Calculated properties

[PBEsol] CuMnV2Se7 (space group C2, No. 5), on the lattice of CuMnV2S7: ⟨d_NN⟩ = 2.347 angstrom, average first-shell bond length around the Se site = 2.430 angstrom
[r²SCAN] Mn3Ge (space group Pm-3m): density of states N(E) averaged over approximately E_F ± 0.2 eV = 0.627 states/eV per atom, average Fermi velocity = 2.940 10⁵ m/s, spin polarization P close to the Fermi level = -43.60 %, largest atomic spin magnetic moment = 3.174 μB; vs observed: Mn3Ge (D0_19, P63/mmc): ordered moment 2.4 μB (for Mn, 77 K, composition Mn3.4Ge)
[PBEsol] MgZnO2 (space group C2/m): effective mass of electrons = 0.27 m₀
[PBE+U] Gd2Cu9Al (space group Cmmm): V/N = 15.6 Å³/atom
[PBE] chalcopyrite beryllium silicon nitride, +1.2% uniaxial strain along [001]: strain energy = 1.152 meV/atom, axial stress under uniaxial loading (tensile positive) = 3.759 GPa
[PBEsol] Au2BiSn (space group P-6m2): wavenumber of the lowest-lying optical phonon at the Brillouin zone centre (negative if imaginary) = 56.17 cm^-1
[LDA] Nb2Ti3W3N8 (space group P3m1, No. 156), +3% biaxial strain in the (0001) plane: density of states N(E) averaged over approximately E_F ± 0.4 eV = 0.370 states/eV per atom
[HSE06@PBE] GeSiO4 (space group P21, No. 4), -1.5% biaxial strain in the (001) plane: calculated electronic band gap = 5.94 eV
[PBEsol] Sn3S2Se (space group P-3m1, No. 164), on the lattice of Pb3S2Se: ⟨d_NN⟩ = 2.971 angstrom, mean distance between the tin site and the 6 closest atoms = 2.984 angstrom
[PBEsol] Ti3VO8 (space group C222), -3% uniaxial strain along [100], other dimensions held: largest atomic spin magnetic moment = 0.822 μB, strain energy = 10.96 meV/atom, axial stress under uniaxial loading (tensile positive) = -10.13 GPa
[GFN1-xTB (tight binding)] SiGe (space group P3m1), -1.5% uniaxial strain along [1-100]: V/N = 23.0 Å³/atom
[HSE06] NaLi2CuTiSe4 (space group P-42m), -1% biaxial strain in the (001) plane: calculated E_g^dir = 2.960 eV
[SevenNet-0 (machine-learned potential)] NbP (niobium monophosphide) (space group I41md, No. 109), -1.5% biaxial strain in the (110) plane (remark: without LO-TO splitting): top zone-centre optical mode = 324 cm^-1; vs observed: unstrained NbP (non-centrosymmetric body-centred tetragonal (NbAs type), I41md): highest zone-centre phonon 389.2 cm⁻¹ (single crystal, 300 K, polarized micro-Raman)
[vdW-DF-cx] CaNi2Si (space group P63/mmc): calculated electronic band gap = 0.00 eV
[optB86b-vdW] chalcopyrite CuGaTe2 (space group I-42d), +1.5% uniaxial strain along [001] (remark: doubtful: the gap is so narrow that the bands may be crossed or inverted): calculated electronic band gap = 0.12 eV; vs observed: unstrained CuGaTe2 (chalcopyrite, I-42d): band gap 1.24 eV (direct)
[RPBE] Sr3LaSi8 (space group R32): V/N = 24.0 Å³/atom
[r²SCAN] InSb (indium monoantimonide) (space group Pmmn, No. 59): density of states N(E) averaged over approximately E_F ± 0.2 eV = 0.585 states/eV per atom, average Fermi velocity = 8.044 10⁵ m/s
[r²SCAN] Na2TaNbO6 (space group R3, No. 146), +1.5% biaxial strain in the (0001) plane (remark: without LO-TO splitting): top zone-centre optical mode = 782 cm^-1
[PBEsol] CoCu (space group Fd-3m, No. 227): formation energy = 0.14 eV per atom
[PBE] Ru3SiGe4 (space group P3m1, No. 156): calculated electronic band gap = 0.00 eV
[PBEsol] Si6C5 (space group C2/m): formation energy = 0.56 eV per atom
[SevenNet-0 (machine-learned potential)] LaPdCdCu (space group F-43m, No. 216): wavenumber of the lowest-lying optical phonon at the Brillouin zone centre (negative if imaginary) = 23.13 cm^-1
[PBEsol] Mg4SnGe (space group P4/mmm, No. 123): polycrystalline shear modulus in the Voigt-Reuss-Hill approximation = 32.95 GPa, polycrystalline Young's modulus (Hill) = 80.43 GPa, c11 = 87.80 GPa, c12 = 27.27 GPa, c13 = 27.59 GPa, c33 = 91.45 GPa
[PET-OMat-S (machine-learned potential)] Mn2SnSi (space group P-6m2, No. 187): polycrystalline shear modulus in the Voigt-Reuss-Hill approximation = 75.07 GPa, polycrystalline Young's modulus (Hill) = 189.3 GPa, c11 = 248.4 GPa, c12 = 85.14 GPa, c13 = 72.10 GPa, c33 = 235.0 GPa
[PBEsol] LaPbAlTiO6 (space group F-43m, No. 216), +1% uniaxial strain along [001]: V/N = 11.4 Å³/atom
[rev-vdW-DF2] SnZnO2 (space group Pm, No. 6), at 1.5 GPa: calculated electronic band gap = 0.43 eV
[PBEsol] Mg5STe4 (space group R3m, No. 160) (remark: doubtful: it includes the strain energy of another functional's geometry): formation energy = -0.90 eV per atom
[PET-OMAD-S (machine-learned potential)] Ta3Zr2C3Si2 (space group R3m, No. 160): compression modulus = 183 GPa
[MACE-MPA-0 (machine-learned potential)] Pb8Se7Te (space group C2/m, No. 12), +2% biaxial strain in the (100) plane: strain energy = 4.451 meV/atom, average of the two in-plane principal stresses (tension taken as positive) = 1.145 GPa
[rev-vdW-DF2] MgSnS2 (space group P4mm, No. 99): calculated electronic band gap = 0.64 eV
[rVV10] Zr4S2Se3Te3 (space group P3m1, No. 156): c33 = 36.90 GPa, c44 = 3.81 GPa, polycrystalline Poisson's ratio ν (Hill average) = 0.369
[HSE06@PBE] CuPt-ordered GaAlAs2: calculated E_g^dir = 1.559 eV